Calculated properties

cubic ZrOS by SevenNet-0+D3(BJ) (machine-learned potential) → volume 16 Å³ per atom [measured: volume = 15.40 Å³/atom (diffraction)]
ordered CdS₀.₅Se₀.₅ in Pmn2₁, orthorhombic, neutral sulfur antisite on the selenium site, 32-atom cell, from the pure elements by LDA → defect formation energy -0.3 eV
rhombohedral Sb, (0001)-oriented surface, 11.0 Å film by GGA-PBEsol → mean distance to the nearest neighbour 2.912 Å, distance between the film's outermost nuclei 8.917 Å, shortest distance between two atoms 2.907 Å
ZnMg₅O₆ in Cm, monoclinic, neutral missing magnesium atom (site 4 of 5), 36-atom cell by rev-vdW-DF2+U → net spin moment of the cell 2 μB, largest spin moment on one atom 0.183 μB
La₂BaCl₈ in C2/m, monoclinic, (100)-oriented surface, 8.4 Å film by GGA-PBEsol → calculated smallest direct gap 4.092 eV
WVS4 in P-6m2, neutral V interstitial, 24-atom cell by LDA (remark: doubtful: the cells may differ in a second way, such as a distortion that only some of them made, so their differences needn't come from the stated change) → density of states within about 0.4 eV of the Fermi level 0.368 states/eV per atom
MoWSeTe3 in Pmm2 by rev-vdW-DF2 → energy of formation -0.3 eV per atom
RuBiO₃ in R3c, rhombohedral by r²SCAN (remark: doubtful: it includes the strain energy of another functional's geometry) → energy of formation -1.1 eV per atom